Computed values

Compound	Space group	Theory	Volume [Å³ per atom]	experiment
PdAgAuIn	F-43m	DFT-r2SCAN	17.4	-
F8 Ge1 K2 Na1	P1̄	DFT-r2SCAN	14.4	-
Pt6 Si1 Y2	R3̄m	DFT-r2SCAN	17.6	-
Ag2 P1 Rb1 Se4	I4̄2m	r2SCAN+rVV10	26.0	-
Ca2 Cu2 Ir1	C2/c	DFT-r2SCAN	19.3	-
K1 Mn1 Se3 Ti1	P1̄	DFT-r2SCAN	24.6	-
Cu3 Ga8 Zn2	P2/m	DFT-r2SCAN	16.0	-
Ag1 Br6 K2 Ni1	I4/m	r2SCAN+U+rVV10	27.8	-
(NH₄)₂Zn(H₂P₂O₇)₂·2H₂O	P1̄	r2SCAN+rVV10	9.1	volume 9.61 Å³/atom (301 K, diffraction)
Fe1 Pd6	C2/m	DFT-r2SCAN	14.6	-
PdSe2Br	P2/m	DFT-r2SCAN	23.1	-
Ba4 I3 Si1	P2/c	r2SCAN+rVV10	42.6	-
Ag1 S1 Se3 Sn2	R3̄m	r2SCAN+rVV10	25.3	-
Al1 Ce2 Ru2	Cmce	DFT-r2SCAN	20.5	-
Co4 Ir2 Rh3	C2/m	DFT-r2SCAN	12.8	-
Cr1 Ni2 Zn1	P4/mmm	DFT-r2SCAN	11.6	-